| crystal | space group | system | theory | remark | conduction band minimum below the vacuum level [eV] | observed |
|---|---|---|---|---|---|---|
| monoclinic Ga2O3(100) surface | - | 18.2 Å thick film | WC | - | 5.2 | electron affinity 4 eV (single crystal, (100) face, photoemission spectroscopy) |
| Ti2N2O(010) surface | #36 | 9.0 Å thick film | PBEsol | - | 2.7 | - |
| CuPt-type In0.5Ga0.5P(11-20) surface | - | 4.1 Å thick film | PBE | - | 3.6 | - |
| ordered Mg0.5Hg0.5Se(11-20) surface | #156 | 6.4 Å thick film | PBE+D3 | - | 3.9 | - |
| ordered Sn0.5Ge0.5Te(010) surface | #8 | 10.7 Å thick film | PBEsol | - | 4.2 | - |
| GaAs | - | film with its surfaces parallel to the (10-10) planes, roughly 10 Å in thickness, outermost As sites occupied by P | PBEsol | - | 4.1 | - |
| ordered Mg0.2Zn0.8O(110) surface | #139 | 6.4 Å thick film | r2SCAN+D3(BJ)-ATM | - | 3.4 | Mg0.2Zn0.8O (P63mc): electron affinity 3.7 eV (film, UPS and UV-vis Tauc gap) |
| guanajuatite (Bi2Se3) | - | (001) slab, 11.4 Å thick film | HSE06@PBE | - | 4.1 | - |
| SnPtS2Se2 | #6 | atomically thin sheet, 2-layer | HSE06 | doubtful | 5.0 | - |
| Zn5S2Se2Te(010) surface | #44 | 6.0 Å thick film | r2SCAN | doubtful: the cells may differ in a second way, such as a distortion that only some of them made, so their differences needn't come from the stated change | 3.6 | - |
| In2GaSb3(010) surface | #44 | 6.9 Å thick film | HSE06 | - | 4.2 | - |
| ZrSnS4 | #10 | atomically thin sheet, 3-layer | B3LYP | - | 6.0 | - |